Simulation summary

[rVV10] orthorhombic CdSnSeTe [#26], in the SnGeSeTe lattice (remark: without LO-TO splitting): highest Γ-point phonon frequency = 157 cm-1
[HSE06] ZrSi2 [Cmcm] (remark: without LO-TO splitting): highest Γ-point phonon frequency = 453 cm-1
[r2SCAN] LaRuSi3 [I4mm]: density of states N(E) averaged over approximately E_F ± 0.2 eV = 0.355 states/eV per atom
[r²SCAN+D4] CaIn2O4 [Cmcm]: V/N = 12.6 Å³ per atom
[SevenNet-l3i5 (machine-learned potential)] monoclinic Al3Ti2 [#12] (remark: doubtful: it relaxed to a cell whose proportions differ from the given one's by over 8%): bulk modulus B = 110 GPa
[LDA] rhombohedral IrBaF6 [#166] (remark: without LO-TO splitting): highest Γ-point phonon frequency = 652 cm-1
[r2SCAN] tetragonal AlAgTe2 [#122], uniaxially strained by -1.6% along [110]: theoretical electronic band gap = 1.71 eV [experiment: unstrained AlAgTe2 (I-42d): band gap = 2.3 eV]
[MACE-MPA-0 (machine-learned potential)] orthorhombic CoB [#62], (001) plane strained biaxially by +0.8% (remark: without LO-TO splitting): highest Γ-point phonon frequency = 638 cm-1
[PBEsol+DMFT] rhombohedral Mo2Ti3Si2C7 [#160]: largest screened d-shell local moment in the paramagnetic phase = 0.184 μ_B, highest instantaneous on-site magnetic moment of the d electrons = 1.743 μ_B, ratio of the quasiparticle effective mass to the band mass = 1.168
[PBEsol] trigonal SnGe3 [#156], uniaxially strained by -2% along [11-20]: density of states N(E) averaged over approximately E_F ± 0.2 eV = 0.100 states/eV per atom, E(ε) − E(0) = 3.092 meV atom⁻¹, uniaxial stress (tension positive) = -1.886 GPa
[PET-OMat-S (machine-learned potential)] monoclinic Pb2Cs2Br3Cl3 [#8]: Hill shear modulus = 6.64 GPa, E_Hill = 17.40 GPa, ω_max(Γ) of the simulation cell = 176.1 cm-1, enthalpy of mixing ΔH_mix from the Cmcm end members CsPbBr3 and CsPbCl3 = 2.826 meV atom⁻¹, Voigt-Reuss-Hill Poisson ratio ν_VRH = 0.310, polycrystalline P-wave velocity = 2.325 km s⁻¹
[HISS] tetragonal Na2RbSbO4 [#121]: theoretical electronic band gap = 5.39 eV
[LDA] ScNiC2 [Amm2]: theoretical electronic band gap = 0.00 eV
[PBEsol] BaSrZn2O2S2 [P3m1]: Debye temperature derived from elastic moduli = 302.9 K
[HSE06] orthorhombic Zn2Hg3Se5 [#44]: theoretical min. direct gap = 0.631 eV
[HSE06] trigonal GeSn2 [#156], uniaxially strained by +3% along [0001]: density of states N(E) averaged over approximately E_F ± 0.4 eV = 0.089 states/eV per atom, E(ε) − E(0) = 7.787 meV atom⁻¹, uniaxial stress (tension positive) = 2.678 GPa